Calculated properties

With BLYP, we obtain for Mo1 Nb2 O8 V1 (Pm) (+2% [100] uniaxial strain) a net magnetization of 0.15 μ_B/atom.

Calculations on WMoO6 (Cmcm) (Cmcm order with 67% unlike pairs) with r2SCAN (remark: doubtful: it includes the strain energy of another functional's geometry) yield a formation energy per atom of -2.16 eV atom⁻¹.

With PET-OMAD-S (machine-learned potential), we obtain for HfSnO4 (Cmmm) a mean atomic volume of 12.3 Å³ per atom.

With rSCAN, we obtain for Ta1 V1 W2 (Pmmm) a N(E) within ~0.2 eV of E_F of 0.901 states/eV per atom and an average band velocity magnitude at E_F of 4.981 10⁵ m/s.

With PBEsol, we obtain for CsCl-type CoAl (under 6 GPa pressure) a mean atomic volume of 10.9 Å³ per atom.

Calculations on Cr1 Sb2 W1 (P-6m2) with rSCAN (remark: not the ground state; doubtful: it relaxed to a cell whose proportions differ from the given one's by over 8%) yield a formation energy per atom of 0.41 eV atom⁻¹.

Calculations on O6 Pb2 Sn1 Zr1 (Amm2) with PBEsol yield a mean atomic volume of 14.1 Å³ per atom.

With MACE-MPA-0 (machine-learned potential), we obtain for Cu2 Mg1 O4 Si1 (P-3m1) a polycrystalline shear modulus in the Voigt-Reuss-Hill approximation of 51.91 GPa, a modulus of elasticity (Hill average) of 138.2 GPa, a C11 of 197.2 GPa, a C12 of 82.95 GPa, a C13 of 98.99 GPa and a C33 of 302.6 GPa.

Calculations on Hf1 S3 Te1 W1 (P3m1) (under 0.5 GPa pressure) with r2SCAN+D3(BJ) yield a calculated VBM–CBM gap of 0.00 eV.

With r2SCAN, we obtain for Mg2 O3 Zn1 (P-3m1) (-1% [0001] uniaxial strain) (remark: without LO-TO splitting) a highest Γ-point phonon frequency of 638 cm⁻¹.

When LiCl (Fm-3m) is measured, the band gap is 9.5 eV (rock-salt, approximate). Calculations on rock-salt LiCl (Fm-3m) with GW (G0W0 from PBE) yield a calculated VBM–CBM gap of 9.14 eV.

With SevenNet-0+D3(BJ) (machine-learned potential), we obtain for Al1 Ba2 O6 Ta1 (P4/mmm) (sheared by +3.6% between the [100] and [001] axes) a strain energy of 5.905 meV/atom and a σ_shear of 4.069 GPa.

Calculations on CuAu-ordered Al0.5Ga0.5As (-1.5% isotropic strain within the (110) plane) with PBE yield a (110) out-of-plane strain of 1.315 %.

In experiments on unstrained Ge (Fd-3m), the volume is 22.64 Å³/atom (298 K, diffraction). Calculations on hexagonal-diamond Ge (P63/mmc) (+1% uniaxial strain along [11-20]) with rev-vdW-DF2 yield a mean atomic volume of 24.4 Å³ per atom.

With LDA, we obtain for a freestanding sheet of ordered W0.5Mo0.5S2 (under an in-plane biaxial strain of +1.5%) an electron affinity (EA) of 4.41 eV.

With optB88-vdW, we obtain for Ge1 Mg1 N4 Pb2 (C2) a N(E) within ~0.4 eV of E_F of 0.238 states/eV per atom.